formula  space group  system  theory  remark  result  lab value
w-BN  P63mc  +0.8% biaxial strain in the (11-20) plane  PET-OMAD-S (machine-learned potential)  -  V/N 6.0 A^3/atom  unstrained BN (F-43m): volume = 5.91 Å³/atom (diffraction)
In2TeSe  Cm  -  PBE+D3(BJ)  -  V/N 32.4 A^3/atom  -
SiSn  R3m  -  DFT (PBEsol)  -  V/N 26.8 A^3/atom  -
Y2HfSiO7  Cm  -  DFT (PBEsol)  -  average electron effective mass 0.48 m_0  -
CsVO2F2  Pnma  -  PBE+U  -  a 8.703 Å; unit-cell edge length b 7.156 Å; c-axis length 8.425 Å  -
NbO₆Zr₂  P3̄m1  +2.4% biaxial strain in the (0001) plane  DFT (PBEsol)  -  theoretical band gap Eg 0.00 eV  -
GeHfTe₄  Cmc2₁  -  rev-vdW-DF2  -  V/N 30.3 A^3/atom  volume = 29.03 Å³/atom (290 K, diffraction)
CoZnOTe  P3m1  -  PBE+U  -  magnetic moment per atom 0.66 μB per atom  -
C₂MoTa  P3̄m1  -  SevenNet-l3i5 (machine-learned potential)  -  bulk modulus K 262 GPa  -
MgO₂Zn  R3̄m  -  rigid-ion Morse (force field)  -  relative energy E_rel (reference: Pmm2 structure) -0.57 meV atom⁻¹  -
Al4BiAs2Sb  R3m  -  r²SCAN+D4  -  harmonic mean of the directional hole effective masses 0.176 m_0  -
PdPt₄  C2/m  -  DFT (PBE)  -  density of states N(E) averaged over approximately EF ± 0.2 eV 1.812 states/eV per atom  -
NNbTa  P4/nmm  +1% biaxial strain in the (110) plane  DFT (PBEsol)  -  theoretical band gap Eg 0.00 eV  -
Fe₆Ga₆Zr  Immm  -  DFT (PBE)  -  density of states N(E) averaged over approximately EF ± 0.4 eV 0.585 states/eV per atom; spin polarisation of the electronic states near the Fermi level -26.62 %; largest local magnetic moment (spin contribution) 1.814 Bohr magnetons  -
CoFeNa₂O₄  P3̄m1  -  SevenNet-0 (machine-learned potential)  -  V/N 10.9 A^3/atom  -
AlN₂Sc  P4/mmm  +3% shear strain between [100] and [001]  HSE06 hybrid DFT  -  theoretical band gap Eg 1.74 eV  -
AlB₃P₄  P4̄3m  +3% uniaxial strain along [111]  MACE-MPA-0 (machine-learned potential)  -  V/N 13.6 A^3/atom  -
AlAuMo₂O₈  P2  -  DFT (PBE)  -  D_calc 6.554 g/cm^3; average distance from each atom to its closest neighbor 1.884 Å; a 4.717 Å; unit-cell edge length b 5.792 Å; c-axis length 5.044 Å; lattice parameter β (conventional cell) 90.88 °  -
CSi  P6̄m2  -  DFT (PBE)  -  V/N 9.2 A^3/atom  CSi (R3m): volume = 10.33 Å³/atom (diffraction)
AuSbSe2  P3m1  on the lattice of AuSbS2  PBEsol+D3(BJ)  -  theoretical band gap Eg 0.00 eV  -
Li2GeTeO6  R3  on the lattice of Li2ZrTeO6  DFT (PBE)  doubtful  harmonic mean of the directional hole effective masses 2.933 m_0  -
Al₃InP₄  Pm  at 0.5 GPa  HSE06@PBE  -  theoretical band gap Eg 2.26 eV  -
Al₂SSe  P3m1  -  DFT-LDA  -  formation energy -0.84 eV per atom  -
Cr₆Dy₃Zn₂  I4̄2m  -  DFT (PBE)  -  a 9.374 Å; c-axis length 9.193 Å  -